{"compound": "Mg2SrSb2O8", "space_group": "R-3", "method": "DFT-r2SCAN", "ρ [g cm⁻³]": 4.868, "mean nearest-neighbor separation [Å]": 1.990, "a-axis lattice constant [Å]": 5.182, "cell length c [Å]": 22.34, "mean bond length between the Sb site and its 4 nearest neighbours [Å]": 1.881}
{"compound": "Ir2Nd", "space_group": "Fd-3m", "method": "DFT-PBEsol", "remark": "doubtful", "ρ [g cm⁻³]": 16.42}
{"compound": "Sb2Ga2S5Se", "space_group": "C2", "method": "DFT-HSE06", "ρ [g cm⁻³]": 3.873, "mean nearest-neighbor separation [Å]": 2.336, "a-axis lattice constant [Å]": 11.16, "cell length b [Å]": 6.624, "cell length c [Å]": 8.849, "β (conventional cell) [°]": 125.3}
{"compound": "BaHCl2", "space_group": "P2/m", "method": "DFT-r2SCAN", "ρ [g cm⁻³]": 3.465, "mean nearest-neighbor separation [Å]": 2.452, "a-axis lattice constant [Å]": 5.189, "cell length b [Å]": 5.232, "cell length c [Å]": 7.387, "β (conventional cell) [°]": 90.72}
{"compound": "AlGa5P4As2", "space_group": "Pmm2", "method": "DFT-r2SCAN", "ρ [g cm⁻³]": 4.259, "mean nearest-neighbor separation [Å]": 2.379, "a-axis lattice constant [Å]": 3.908, "cell length b [Å]": 11.72, "cell length c [Å]": 5.525, "mean bond length between the As site and its 4 nearest neighbours [Å]": 2.432}
{"compound": "Ir2Ti2Ba", "space_group": "I4/mmm", "method": "DFT-PBEsol", "ρ [g cm⁻³]": 10.02, "mean nearest-neighbor separation [Å]": 2.707, "a-axis lattice constant [Å]": 4.297, "cell length c [Å]": 11.08, "mean bond length between the Ba site and its 16 nearest neighbours [Å]": 3.427}
{"compound": "TlCs4I4Cl", "space_group": "I4", "method": "DFT-r2SCAN", "ρ [g cm⁻³]": 3.965, "mean nearest-neighbor separation [Å]": 3.429, "a-axis lattice constant [Å]": 11.77, "cell length c [Å]": 7.730, "mean nearest-neighbour distance of Cl [Å]": 2.991, "mean nearest-neighbour distance of I [Å]": 3.558}
{"compound": "RuBaAs", "space_group": "P4/nmm", "method": "DFT-r2SCAN", "ρ [g cm⁻³]": 5.941, "mean nearest-neighbor separation [Å]": 2.748, "a-axis lattice constant [Å]": 4.199, "cell length c [Å]": 9.935, "mean bond length between the As site and its 4 nearest neighbours [Å]": 2.439}
{"compound": "ScTi2Zn6", "space_group": "P6/mmm", "method": "DFT-r2SCAN", "ρ [g cm⁻³]": 6.330, "mean nearest-neighbor separation [Å]": 2.559, "a-axis lattice constant [Å]": 7.375, "cell length c [Å]": 2.968, "mean bond length between the Ti site and its 14 nearest neighbours [Å]": 2.875}
{"compound": "Rb4HICl2", "space_group": "Cmmm", "method": "DFT-r2SCAN", "ρ [g cm⁻³]": 3.015, "mean nearest-neighbor separation [Å]": 3.232, "a-axis lattice constant [Å]": 9.479, "cell length b [Å]": 13.35, "cell length c [Å]": 4.707, "average distance from Cl to its 6 nearest neighbors [Å]": 3.348}
{"compound": "Al6NP5", "space_group": "Pmm2", "method": "DFT-r2SCAN", "ρ [g cm⁻³]": 2.473, "mean nearest-neighbor separation [Å]": 2.213, "a-axis lattice constant [Å]": 3.739, "cell length b [Å]": 11.35, "cell length c [Å]": 5.234, "average distance from the Al site to its first coordination shell [Å]": 2.273}
{"compound": "chalcopyrite TlCuSe2", "method": "DFT-PBEsol", "ρ [g cm⁻³]": 7.024, "mean nearest-neighbor separation [Å]": 2.467, "a-axis lattice constant [Å]": 5.846, "cell length c [Å]": 11.79, "average distance from Tl to its 4 nearest neighbors [Å]": 2.711, "observed": "density = 7.11 g/cm³ (chalcopyrite, L.T.), a = 5.832, c = 11.63 Å (chalcopyrite)"}
{"compound": "ZrVPb", "space_group": "I4/mmm", "method": "DFT-r2SCAN", "ρ [g cm⁻³]": 9.488, "mean nearest-neighbor separation [Å]": 2.848, "a-axis lattice constant [Å]": 4.012, "cell length c [Å]": 15.19, "mean bond length between the Pb site and its 9 nearest neighbours [Å]": 2.879}
{"compound": "VTiTa2C4", "space_group": "Pmm2", "method": "DFT-PBEsol", "ρ [g cm⁻³]": 9.974, "mean nearest-neighbor separation [Å]": 2.165, "a-axis lattice constant [Å]": 2.977, "cell length b [Å]": 5.562, "cell length c [Å]": 5.115, "mean bond length between the Ti site and its 6 nearest neighbours [Å]": 2.223}
{"compound": "W4SiC3", "space_group": "Fmm2", "method": "DFT-r2SCAN", "ρ [g cm⁻³]": 14.22, "mean nearest-neighbor separation [Å]": 2.251, "a-axis lattice constant [Å]": 5.915, "cell length b [Å]": 5.986, "cell length c [Å]": 10.55, "average distance from C to its 6 nearest neighbors [Å]": 2.267}
{"compound": "As5AlN3P3", "space_group": "P3m1", "method": "DFT-r2SCAN", "ρ [g cm⁻³]": 3.623, "mean nearest-neighbor separation [Å]": 2.131, "a-axis lattice constant [Å]": 3.627, "cell length c [Å]": 21.58, "average distance from the As site to its first coordination shell [Å]": 2.279}
{"compound": "Al3Mn5", "space_group": "Im-3m", "method": "DFT-r2SCAN", "ρ [g cm⁻³]": 5.212, "mean nearest-neighbor separation [Å]": 2.640, "a-axis lattice constant [Å]": 6.097, "mean bond length between the Mn site and its 8 nearest neighbours [Å]": 2.640}
{"compound": "InGaAl2Sb4", "space_group": "P-42m", "method": "DFT-r2SCAN", "ρ [g cm⁻³]": 4.913, "mean nearest-neighbor separation [Å]": 2.694, "a-axis lattice constant [Å]": 6.265, "cell length c [Å]": 6.247, "mean bond length between the Sb site and its 4 nearest neighbours [Å]": 2.711}
{"compound": "TiSnO3", "space_group": "P21/m", "method": "DFT-r2SCAN", "ρ [g cm⁻³]": 4.913, "mean nearest-neighbor separation [Å]": 1.887, "a-axis lattice constant [Å]": 6.260, "cell length b [Å]": 3.670, "cell length c [Å]": 6.772, "β (conventional cell) [°]": 111.2}
{"compound": "AlTlCaS4", "space_group": "Cmcm", "method": "DFT-r2SCAN", "ρ [g cm⁻³]": 3.852, "mean nearest-neighbor separation [Å]": 2.372, "a-axis lattice constant [Å]": 7.529, "cell length b [Å]": 11.70, "cell length c [Å]": 7.825, "mean bond length between the Tl site and its 4 nearest neighbours [Å]": 2.562}
{"compound": "ScRu3B2", "space_group": "P6/mmm", "method": "DFT-r2SCAN", "ρ [g cm⁻³]": 8.156, "mean nearest-neighbor separation [Å]": 2.291, "a-axis lattice constant [Å]": 5.409, "cell length c [Å]": 2.972, "mean bond length between the Sc site and its 20 nearest neighbours [Å]": 3.085}
{"compound": "HfCaF6", "space_group": "C2/m", "method": "DFT-PBEsol", "ρ [g cm⁻³]": 3.609, "mean nearest-neighbor separation [Å]": 2.031, "a-axis lattice constant [Å]": 10.40, "cell length b [Å]": 6.004, "cell length c [Å]": 6.003, "β (conventional cell) [°]": 125.3}
{"compound": "Zn3BeS2Se2", "space_group": "Pm", "method": "DFT-HSE06", "ρ [g cm⁻³]": 4.437, "mean nearest-neighbor separation [Å]": 2.282, "a-axis lattice constant [Å]": 6.310, "cell length b [Å]": 3.819, "cell length c [Å]": 6.637, "β (conventional cell) [°]": 90.07}
{"compound": "PbSH2", "space_group": "Cm", "method": "rVV10", "ρ [g cm⁻³]": 4.794, "mean nearest-neighbor separation [Å]": 1.751, "a-axis lattice constant [Å]": 7.079, "cell length b [Å]": 4.048, "β (conventional cell) [°]": 112.2, "mean bond length between the Pb site and its 3 nearest neighbours [Å]": 2.750}
{"compound": "Cu2Si", "space_group": "R-3m", "method": "DFT-r2SCAN", "ρ [g cm⁻³]": 6.679, "mean nearest-neighbor separation [Å]": 2.377, "a-axis lattice constant [Å]": 3.951, "cell length c [Å]": 17.12, "average distance from the Cu site to its first coordination shell [Å]": 2.629}
{"compound": "Pt2Ti", "space_group": "I4/mmm", "method": "DFT-r2SCAN", "ρ [g cm⁻³]": 15.57, "mean nearest-neighbor separation [Å]": 2.684, "a-axis lattice constant [Å]": 3.279, "cell length c [Å]": 8.690, "mean bond length between the Ti site and its 10 nearest neighbours [Å]": 2.746}
{"compound": "silver indium telluride", "space_group": "R3m", "method": "DFT-r2SCAN", "ρ [g cm⁻³]": 5.787, "mean nearest-neighbor separation [Å]": 2.774, "a-axis lattice constant [Å]": 4.619, "cell length c [Å]": 22.27, "min. NN distance for Ag [Å]": 2.726, "observed": "AgInTe2 (chalcopyrite, I-42d): density = 6.08 g/cm³"}
{"compound": "Hg2Cd3S5", "space_group": "R3m", "method": "DFT-r2SCAN", "ρ [g cm⁻³]": 5.818, "mean nearest-neighbor separation [Å]": 2.551, "a-axis lattice constant [Å]": 4.175, "cell length c [Å]": 50.97, "mean bond length between the Cd site and its 4 nearest neighbours [Å]": 2.548}
{"compound": "half-Heusler IrTaGe", "method": "DFT-r2SCAN", "ρ [g cm⁻³]": 13.82, "mean nearest-neighbor separation [Å]": 2.591, "a-axis lattice constant [Å]": 5.984, "mean bond length between the Ge site and its 4 nearest neighbours [Å]": 2.591, "observed": "a = 5.965 Å (powder X-ray diffraction)"}
{"compound": "Mo2Ta3Nb4", "space_group": "P-3m1", "method": "DFT-r2SCAN", "ρ [g cm⁻³]": 11.74, "mean nearest-neighbor separation [Å]": 2.768, "a-axis lattice constant [Å]": 4.642, "cell length c [Å]": 8.389, "average distance from the Ta site to its first coordination shell [Å]": 2.972}
{"compound": "germanium monohydride", "space_group": "R-3m", "method": "r2SCAN+D3(BJ)", "ρ [g cm⁻³]": 3.727, "mean nearest-neighbor separation [Å]": 1.531, "a-axis lattice constant [Å]": 4.025, "average distance from the Ge site to its first coordination shell [Å]": 1.531}
{"compound": "BeCd2SeTe2", "space_group": "Imm2", "method": "DFT-r2SCAN", "ρ [g cm⁻³]": 5.504, "mean nearest-neighbor separation [Å]": 2.589, "a-axis lattice constant [Å]": 4.244, "cell length b [Å]": 4.301, "cell length c [Å]": 18.77, "mean bond length between the Be site and its 4 nearest neighbours [Å]": 2.446}